DFT results

## Cu₂MgSiSSe₃ [Cm]
PBEsol+U results
calculated band-gap energy: 1.3 eV

## AuPAs [P2₁3]
PET-OMAD-S (machine-learned potential) results
bulk modulus B: 111 GPa

## Ag3AlS4 [Pmm2]
HSE06 results
calculated band-gap energy: 0.0 eV

## CuMnO₂ [P1̄], +2% (001) biaxial strain
r2SCAN results
unit cell dimension a: 2.936 Å
b lattice parameter: 3.193 Å
lattice parameter c: 5.836 Å
mass density: 5.288 g/cm^3
mean nearest-neighbor separation: 1.855 Å
shortest bond length from Mn to its first coordination sphere: 1.937 Å
measured: CuMnO2 (P-1): a = 2.88 Å (2 K, neutron powder diffraction, on the paper's own axes); unstrained CuMnO2 (crednerite, C2/m): density 5380 kg/m³

## MgAlInS₂Te₂ [C2], lattice fixed to that of CdAlInS₂Te₂
r2SCAN results
CBM effective mass: 0.27 m_e

## Ac₂SeH₄ [R3̄m], lattice fixed to that of Ac₂SH₄
HSE06 results
mean nearest-neighbor separation: 2.531 Å
average distance from the Se site to its 14 nearest neighbors: 3.218 Å

## Rb2Cu2TiS4 [P42/mcm], +1% biaxial strain in the (001) plane, other dimensions held
HSE06 results
calculated band-gap energy: 2.7 eV
measured: unstrained Rb2Cu2TiS4 (P42/mcm): optical gap 2.19 eV (at an unstated temperature, from optical measurements)

## FeCoPt [P6₃/mmc], at 6 GPa
PBEsol results
remark: doubtful
MAE (positive for easy axis): -2.815 meV atom⁻¹
K_u: -37.09 MJ/m³